DFT results

FeNiPd<sub>2</sub> [I4/mmm, no. 139] was studied in PBEsol, where its orbital moment m<sub>orb</sub> of the most strongly magnetic element equals 0.072 μ_B. As<sub>2</sub>Nb<sub>2</sub>P [Cm, no. 8] (with the lattice vectors of Mo<sub>2</sub>As<sub>2</sub>P) was studied in r²SCAN+SOC, where its calculated E<sub>gap</sub> equals 0.00 eV. AgC<sub>5</sub>N<sub>6</sub>H<sub>3</sub> [P2<sub>1</sub>/c, no. 14] (uniaxial strain ∥ [001]: +1.2%) was studied in MS0, where its V/N equals 11.2 A^3/atom. Experiment gives unstrained AgC5N6H3 (P21/c) a volume of 10.72 Å³/atom (273 K, diffraction). Within r2SCAN, Fe3Sn2 [R-3m] (+1% uniaxial strain along [0001]) is found to have a magnetic moment per atom of 1.39 μB/atom. In experiments on unstrained Fe3Sn2 (R-3m), the net moment is 1.18 μB/atom (roughly, at 5 K). Within PBEsol, CaRuCuSi2 [I-4m2] (remark: without LO-TO splitting) is found to have a highest phonon wavenumber at q = 0 (without LO–TO splitting) of 394 cm⁻¹. Within r2SCAN, MnSiSn<sub>5</sub>V<sub>2</sub> [C2, no. 5] ((001) biaxial strain, ε = +2.4%) is found to have a magnetic moment per atom of 0.68 μB/atom. Au<sub>2</sub>PdY<sub>4</sub>Zn [R-3m, no. 166] was studied in MACE-MPA-0 (machine-learned potential), where its V/N equals 23.0 A^3/atom. AgNi<sub>3</sub> [Pm-3m, no. 221] was studied in r²SCAN+SOC, where its magnetic moment per atom equals 0.43 μB/atom.